DFT results

[r²SCAN+SOC] ThSi2-type YSi2(110) surface in I41/amd, no. 141, 11.1 Å film: work function = 3.89 eV; vs lab value: YSi2 (phase not stated): work function 3.26 eV
[r²SCAN] TiPd7Cu4(10-10) surface in P-3m1, no. 164, 3.7 Å film: surface energy = 1.80 J/m²
[PBEsol] Ti2As in P31m, Hf substituting for Ti (11-fold site), 1 in 18: density of states within about 0.4 eV of the Fermi level = 0.958 states/eV per atom
[AM05] NiAu4Cu5(110) surface in P4/mmm, no. 123, 6.2 Å film: calculated band gap = 0.00 eV
[WC] Ba2PtAs2 in C2/m, (010) surface, 8.5 Å film: density of states within about 0.2 eV of the Fermi level = 0.489 states/eV per atom
[PBEsol] tetragonal NiRh2O4, sulfur replacing oxygen (S_O), 1 in 16: substitution energy = 0.83 eV
[SevenNet-l3i5 (machine-learned potential)] orthorhombic PbCl2 (remark: doubtful: it relaxed to a cell whose proportions differ from the given one's by over 8%): volume = 30.6 Å³ per atom; vs lab value: volume 25.91 Å³/atom (diffraction)
[rigid-ion Morse (force field)] CaSiO3 in Cmcm: volume = 9.9 Å³ per atom; vs lab value: CaSiO3 (P-1): volume 12.18 Å³/atom (diffraction)
[LDA] AlB2-type MgB2 in P6/mmm, no. 191, gallium replacing boron (Ga_B), 1 in 48: density of states within about 0.4 eV of the Fermi level = 0.225 states/eV per atom
[PBEsol] Au4Ag7 in P-6m2, no. 187, cadmium replacing gold (Cd_Au) (11-fold site), 1 in 16: substitution energy = -0.14 eV
[GW (G0W0 from PBEsol)] MgBe2S3(010) surface in Cc, no. 9, 10.9 Å film: calculated smallest direct gap = 5.049 eV
[r²SCAN] Pb2CdSnTe4(11-20) surface in R3m, no. 160, 11.2 Å film: ionization energy = 4.85 eV
[r²SCAN] Ba4PBiO in I4mm, no. 107: formation energy = -1.70 eV per atom
[DD-RSH-CAM] KInBr3 in P-3, no. 147: calculated widest gap near the Fermi level = 4.632 eV, calculated gap between filled and empty levels = 4.632 eV
[LDA] LuSn2, (001) surface slab, about 8 Å thick: density of states within about 0.2 eV of the Fermi level = 0.526 states/eV per atom
[PBEsol] LaRhSiN in P4/nmm, neutral La vacancy, 32-atom cell, from the pure elements: formation energy = 4.69 eV
[MACE-MPA-0 (machine-learned potential)] CsRbAg6TeS3 in Cm, no. 8: transverse speed of sound in a polycrystal = 1.158 km/s, elastic Debye temperature = 119.4 K
[r²SCAN] Sc4Rh2CoPd in C2/m, no. 12: lattice constant a = 7.875 Å, lattice constant b = 4.540 Å, lattice constant c = 7.866 Å, density = 6.906 g/cm³, mean distance to the nearest neighbour = 2.723 Å, mean distance from Pd to its 14 nearest neighbours = 2.986 Å
[PBEsol] Tl2TiCl2Br4(110) surface in C2/m, no. 12, 11.5 Å film: surface energy = 0.05 J/m²
[HSE06] ScFe4Ga4Al4 in I4/mmm, no. 139: density of states within about 0.4 eV of the Fermi level = 0.313 states/eV per atom, spin polarisation near the Fermi level = -26.23 %, largest spin moment on one atom = 2.566 μB
[PBEsol] Ti5Cu in Cmmm: elastic Debye temperature = 328.9 K
[HSE06+D3(BJ)] HfZr2VTe8 in P2/m, no. 10, neutral tellurium monovacancy (v_Te) (site 1 of 4), 24-atom cell: net spin moment of the cell = 4.56 μB, largest spin moment on one atom = 2.370 μB
[HSE06] Ge4Si11C in Cm, no. 8, neutral silicon monovacancy (V_Si) (site 5 of 11), 32-atom cell: density of states within about 0.4 eV of the Fermi level = 0.129 states/eV per atom
[HSE06] Ba2Au5As3 in P-4m2, no. 115, neutral gold-on-barium antisite (Au_Ba), 30-atom cell: density of states within about 0.4 eV of the Fermi level = 0.226 states/eV per atom
[PBEsol] MnCuGa(10-10) surface in P63/mmc, no. 194, 10.6 Å film: density of states within about 0.2 eV of the Fermi level = 0.679 states/eV per atom, spin polarisation near the Fermi level = -39.23 %, largest spin moment on one atom = 3.205 μB
[r²SCAN+D3(BJ)] MgY2N in P63/mmc, neutral Mg vacancy, 32-atom cell, from the pure elements: formation energy = 1.49 eV
[TASK] Sr2Pd(101) surface in I4/mcm, no. 140, 5.1 Å film: density of states within about 0.2 eV of the Fermi level = 0.458 states/eV per atom
[rVV10] InGeTe in R-3m, no. 166: bulk modulus = 29 GPa
[r²SCAN+SOC] Ti4MoC4 in I4/m, (100) surface, 6.8 Å film: calculated band gap = 0.00 eV
[r²SCAN+SOC] Mg6RhBi2 in P-62m, (10-10) surface, 21.1 Å film: density of states within about 0.2 eV of the Fermi level = 0.242 states/eV per atom
[r²SCAN+rVV10] Sc4NiCu2Ga in R-3m, (11-20) surface, 4.5 Å film: surface energy = 1.51 J/m²
[LDA] KCdBi in P4/nmm, no. 129: bulk modulus = 30 GPa